DFT results

compound; symmetry; case; method; remark; result; lab value
alpha-Ga2O3; R-3c; +4.5% shear strain between [11-20] and [1-100]; WC; -; calculated smallest valence-to-conduction band gap at the same k-point 2.837 eV; unstrained Ga2O3 (α (corundum), R-3c): smallest direct gap 5.3 eV
Cd4HgSTe4; Cm; -; r2SCANh; -; calculated smallest valence-to-conduction band gap at the same k-point 1.153 eV; -
carbon diselenide (CSe2); P4_2/mnm; at 1 GPa; HSEsol; -; calculated smallest valence-to-conduction band gap at the same k-point 2.747 eV; -
cubic calcium metasilicate perovskite; Pm-3m; -; HSE06; -; "calculated smallest valence-to-conduction band gap at the same k-point 6.913 eV; hole effective mass (harmonic mean over directions) 0.858 mₑ"; -
In6AlAsP2Sb4; Cm; -; HSE06; -; calculated smallest valence-to-conduction band gap at the same k-point 0.485 eV; -
ordered TiCl1.5Br1.5; Amm2; -; HSE06+D3(BJ); -; calculated smallest valence-to-conduction band gap at the same k-point 1.413 eV; -
2H-YCuO2; -; -; evGW0@r2SCAN; -; calculated smallest valence-to-conduction band gap at the same k-point 3.907 eV; -
ordered Mg0.5Zn0.5O; P3m1; -; PBEsol; -; calculated smallest valence-to-conduction band gap at the same k-point 1.692 eV; Mg0.5Zn0.5O (alloy, P63mc): band gap 4.5 eV (film)
silver thioarsenate (Ag3AsS4); Pmn2_1; -; HSE06; -; "calculated smallest valence-to-conduction band gap at the same k-point 1.716 eV; hole effective mass (harmonic mean over directions) 0.672 mₑ"; -
Ga3AlTeSe3; P3m1; +1.5% biaxial strain in the (0001) plane, other dimensions held; SCAN+rVV10; -; calculated smallest valence-to-conduction band gap at the same k-point 0.567 eV; -
α-strontium metasilicate; -; -0.5% biaxial strain in the (010) plane; TASK; -; calculated smallest valence-to-conduction band gap at the same k-point 7.481 eV; -
SrYAuS3; Cmcm; -; HSE06; -; calculated smallest valence-to-conduction band gap at the same k-point 2.533 eV; -
HfS2I2; P-1; -; rev-vdW-DF2; -; calculated smallest valence-to-conduction band gap at the same k-point 1.409 eV; -
SiBi4Te7; P-3m1; -0.75% biaxial strain in the (0001) plane; rev-vdW-DF2; -; calculated smallest valence-to-conduction band gap at the same k-point 0.414 eV; -
WTi3Se8; P-6m2; on the lattice of WMo3Se8; HSE06+D3(BJ); doubtful: the step to a band edge, which was taken from another method's bands, may not hold here; calculated smallest valence-to-conduction band gap at the same k-point 0.973 eV; -
zinc blende magnesium telluride; -; -; GW (G0W0 from PBE); -; calculated smallest valence-to-conduction band gap at the same k-point 3.711 eV; band gap 3.67 eV (2 K)
wurtzite cadmium sulphide; P6_3mc; -; LDA; -; calculated smallest valence-to-conduction band gap at the same k-point 1.229 eV; band gap 2.4 eV (bulk)
SrAg2Se2; C2/c; on the lattice of SrAg2Te2; HSE06; -; "calculated smallest valence-to-conduction band gap at the same k-point 1.233 eV; hole effective mass (harmonic mean over directions) 0.501 mₑ"; -
C6H4N2Se; P2_1/c; at 6 GPa; r2SCAN+rVV10; -; calculated smallest valence-to-conduction band gap at the same k-point 2.967 eV; -
CdTiO3; I4/mcm; -; optPBE-vdW; -; calculated smallest valence-to-conduction band gap at the same k-point 1.744 eV; CdTiO3 (Pnma): band gap 2.8 eV (powder, diffuse reflectance)
WInO4; P-3m1; -1% biaxial strain in the (10-10) plane; r2SCAN+rVV10; -; calculated smallest valence-to-conduction band gap at the same k-point 4.301 eV; -
C8H26Al2N4; P-1; at 1.5 GPa; revM06; -; calculated smallest valence-to-conduction band gap at the same k-point 6.973 eV; -
C14H12O8S4; P-1; -0.5% uniaxial strain along [001]; HSE06+D3(BJ); -; "calculated smallest valence-to-conduction band gap at the same k-point 1.616 eV; hole effective mass (harmonic mean over directions) 2.161 mₑ"; -
InGeTe3; R-3; -4.5% biaxial strain in the (0001) plane, other dimensions held; HSE06+D3; -; "calculated smallest valence-to-conduction band gap at the same k-point 0.600 eV; E_strained − E_unstrained 45.46 meV/atom; average in-plane normal stress (+ tensile, − compressive) -5.370 GPa"; -